compound  symmetry  case  method  result  expt.
TiRhCoZn  #216  -  revTPSS  density of states within about 0.2 eV of the Fermi level 0.181 states/eV per atom; mean Fermi velocity 3.754 10⁵ m/s  -
LiLa2TaO6  P21/c  +2.4% shear strain between [100] and [010]  GGA-PBEsol  energy relative to the unstrained cell 1.092 meV/atom; shear stress 1.148 GPa  -
NbAs₂ (niobium diarsenide)  #205  -  PET-OMat-S (machine-learned potential)  volume 22.2 Å³/atom  NbAs2 (C2/m): volume 18.01 Å³/atom (295 K, diffraction)
SrLi₂Pt  #63  -  GGA-PBEsol  volume 22.0 Å³/atom  -